DFT results

tetragonal Ta2N3 (P-4m2) | r2SCAN meta-GGA | net magnetization: 0.00 Bohr magnetons per atom
Rb2Cd2O3 (C2/m) | r2SCAN+rVV10 | net magnetization: 0.00 Bohr magnetons per atom
orthorhombic Pb3Ta2Nb2O13 (Pmma) | r2SCAN meta-GGA | net magnetization: 0.00 Bohr magnetons per atom
orthorhombic Na2PtO2 (Immm) | r2SCAN meta-GGA | net magnetization: 0.00 Bohr magnetons per atom
Na2Be2O3 (P21/c) | r2SCAN meta-GGA | net magnetization: 0.00 Bohr magnetons per atom
antiperovskite La3InN (Pm-3m) | r2SCAN+rVV10 | net magnetization: 0.00 Bohr magnetons per atom
orthorhombic Lu2Zr3Pt3 (Ama2) | r2SCAN meta-GGA | net magnetization: 0.00 Bohr magnetons per atom
cubic CeO2 | r2SCAN meta-GGA | net magnetization: 0.00 Bohr magnetons per atom
monoclinic BaY2Si3O10 (P2_1/m) | r2SCAN meta-GGA | net magnetization: 0.00 Bohr magnetons per atom
K2ZrO3 (C2/m) | r2SCAN+rVV10 | net magnetization: 0.00 Bohr magnetons per atom
sylvanite AgAuTe4 | r2SCAN+rVV10 | net magnetization: 0.00 Bohr magnetons per atom
ZnF2 (P-3m1) | r2SCAN+rVV10 | net magnetization: 0.00 Bohr magnetons per atom
tetragonal SmCdSn (I4/mmm) | r2SCAN meta-GGA (remark: 4f moments left out) | net magnetization: 0.00 Bohr magnetons per atom
tetragonal Gd3Y2Pt2Sb (I-42m) | DFT (PBE) | net magnetization: 2.73 Bohr magnetons per atom
orthorhombic Ca3NiCu2 (Cmcm) | DFT (PBE) | net magnetization: 0.00 Bohr magnetons per atom
hexagonal HoPtIn (P-62m) | r2SCAN meta-GGA (remark: 4f moments left out) | net magnetization: 0.00 Bohr magnetons per atom
orthorhombic KPbLaF6 (Imm2) | r2SCAN meta-GGA | net magnetization: 0.00 Bohr magnetons per atom
tetragonal CeIr2B2 (I4/mmm) | DFT-LDA | net magnetization: 0.06 Bohr magnetons per atom
orthorhombic Y2AsO2 (Cmce) | r2SCAN meta-GGA | net magnetization: 0.00 Bohr magnetons per atom
Mn4CoSb4 (Pmm2) | r2SCAN meta-GGA | net magnetization: 1.78 Bohr magnetons per atom
ThW2O8 (I-4) | rev-vdW-DF2 | net magnetization: 0.00 Bohr magnetons per atom
Li2SiO3 (Cmc21) | DFT (PBEsol) | net magnetization: 0.00 Bohr magnetons per atom
C15 HfW2 (Fd-3m) | DFT (PBE) | net magnetization: 0.00 Bohr magnetons per atom
Zn5TeSe4 (I-4) | r2SCAN+rVV10 | net magnetization: 0.00 Bohr magnetons per atom
hexagonal ThIrP (P6_3/mmc) | r2SCAN meta-GGA | net magnetization: 0.00 Bohr magnetons per atom
hexagonal LaPtP (P-6m2) | r2SCAN meta-GGA | net magnetization: 0.00 Bohr magnetons per atom
Rb2Pd2Pt (C2/m) | r2SCAN meta-GGA | net magnetization: 0.00 Bohr magnetons per atom
rhombohedral GaHf2N3 (R-3m) | r2SCAN meta-GGA | net magnetization: 0.00 Bohr magnetons per atom
monoclinic InTiSeBr5 (Pc) | r2SCAN+rVV10 | net magnetization: 0.00 Bohr magnetons per atom
rhombohedral CaFeO3 (R-3c) | r2SCAN+U | net magnetization: 0.80 Bohr magnetons per atom
Sr2CoFeO6 (P4/mmm) | r2SCAN+U | net magnetization: 0.00 Bohr magnetons per atom [experiment: SrFe0.5Co0.5O3 (alloy, Pm-3m): saturation moment per atom = 0.604 μB]
CsNaO (P4/nmm) | HSE06+D3 | net magnetization: 0.00 Bohr magnetons per atom